## Cu2S4SiSn in I-42m, No. 121
GGA-PBEsol results
formation energy: -0.43 eV/atom

## AlLiO2 in Pna21, No. 33
optPBE-vdW results
formation energy: -2.99 eV/atom
lab value: AlLiO2 (P41212): formation enthalpy -1190 kJ/mol (298 K, Kubaschewski's thermochemical tables)

## PbGeO4 in P21/c
WC results
formation energy: -1.22 eV/atom

## Ag2InLa3 in P4/mmm, No. 123
HSE results
remark: doubtful: it includes the strain energy of another functional's geometry
formation energy: -0.38 eV/atom

## GeSSeSr in P4/mmm, No. 123
HSE results
formation energy: -1.07 eV/atom

## TaNbAs2 in Imm2
DFT-LDA results
formation energy: -0.70 eV/atom

## ordered Hg0.75Mg0.25Se in R3m, No. 160
r²SCAN results
formation energy: -0.55 eV/atom

## CuAu2InSb2 in P-4m2
PET-OMat-S (machine-learned potential) results
formation energy: 0.01 eV/atom

## Cl3CsI2Rb4 in Immm, No. 71
r²SCAN results
formation energy: -2.05 eV/atom

## Hf3Pd2Ta in P4mm, No. 99
PET-OMat-S (machine-learned potential) results
formation energy: -0.42 eV/atom

## ordered Ge3.5Si1.5C2 in R3m, No. 160
DFT-LDA results
remark: doubtful: it includes the strain energy of another functional's geometry
formation energy: 0.53 eV/atom

## HfSiTi in P-62m, No. 189
GAM results
formation energy: -0.95 eV/atom

## Al2SSe3Sn2 in Fmm2, No. 42
PET-MAD-S 1.6 (machine-learned potential) results
formation energy: -0.73 eV/atom

## Al5MoTi2 in I4/mmm, No. 139
r²SCAN results
formation energy: -0.35 eV/atom

## CaO6Ta2 in P4/mmm, No. 123
SOGGA results
formation energy: -2.99 eV/atom

## La2MgO6Zr in C2/m, No. 12
MACE-MPA-0 (machine-learned potential) results
formation energy: -3.43 eV/atom

## InN2Ti4Zn in P-6m2, No. 187
optB88-vdW results
formation energy: -1.27 eV/atom

## Al2B2O7Sr in R32, No. 155
MACE-MPA-0 (machine-learned potential) results
formation energy: -3.01 eV/atom

## Br2CsFSn in P21/m, No. 11
r2SCAN+SOC results
formation energy: -1.89 eV/atom

## In7Sn2 in P-31m, No. 162
r²SCAN results
formation energy: 0.05 eV/atom

## LaSnY2 in P4/mmm, No. 123
rev-vdW-DF2 results
formation energy: -0.33 eV/atom

## CdHg3S5Sn in R3m, No. 160
SevenNet-l3i5+D3(BJ) (machine-learned potential) results
formation energy: -0.31 eV/atom

## CdCo2NNi in P4/mmm, No. 123
r²SCAN results
formation energy: 0.01 eV/atom

## NiCu3 in Cmmm
HSE results
remark: doubtful: it includes the strain energy of another functional's geometry
formation energy: 0.07 eV/atom